Computed values

At the r2SCAN+rVV10 level, Pt2Ba2BCl2 in I4/mmm, tetragonal shows a volume of 23.7 Å³ per atom. According to r²SCAN, Cu2BaS2 in P42/m, tetragonal has a volume of 24.9 Å³ per atom. In experiments on Cu2BaS2 (Pnma), the volume is 19.67 Å³/atom (diffraction). At the PBE level, MoPt2-type VPt2 in Immm shows a volume of 14.7 Å³ per atom. In the lab, it shows a volume of 14.39 Å³/atom (diffraction). At the r²SCAN level, Sn8Zr3O22 in C2/m, monoclinic shows a volume of 12.2 Å³ per atom. According to r²SCAN, α-Ta5Si3 in I4/mcm has a volume of 15.8 Å³ per atom. Experimentally, it has a volume of 15.44 Å³/atom (diffraction). At the PBEsol level, PbRh2Zr2 in P4/mbm, tetragonal shows a volume of 18.7 Å³ per atom. According to r2SCAN+rVV10, HfVGe in I4/mmm has a volume of 16.3 Å³ per atom. At the r2SCAN+rVV10 level, Zn3(AsO4)2·8H2O in C2/m shows a volume of 8.2 Å³ per atom. According to r²SCAN, Pb3Br2F4 in I4/mmm, tetragonal has a volume of 20.8 Å³ per atom. At the r²SCAN level, Au4La3Ge4 in P-4m2, tetragonal shows a volume of 22.7 Å³ per atom. According to r²SCAN, GaNiPt2 in P4/mmm, tetragonal (spin-restricted) has a volume of 13.7 Å³ per atom. At the r²SCAN level, Zn6Cd4Ba5O15 in Immm, orthorhombic shows a volume of 14.4 Å³ per atom. According to r2SCAN+rVV10, CdI in C2/m has a volume of 35.0 Å³ per atom. At the r²SCAN level, potassium hexafluorophosphate in R-3, rhombohedral shows a volume of 12.9 Å³ per atom. Experiment gives KPF6 (Pa-3) a volume of 14.32 Å³/atom (diffraction). At the HSE06+D3 level, Hg4Se3S5O28 in P1, triclinic shows a volume of 16.4 Å³ per atom. According to HSE06, CuAuSc2O4 in R-3m has a volume of 13.3 Å³ per atom.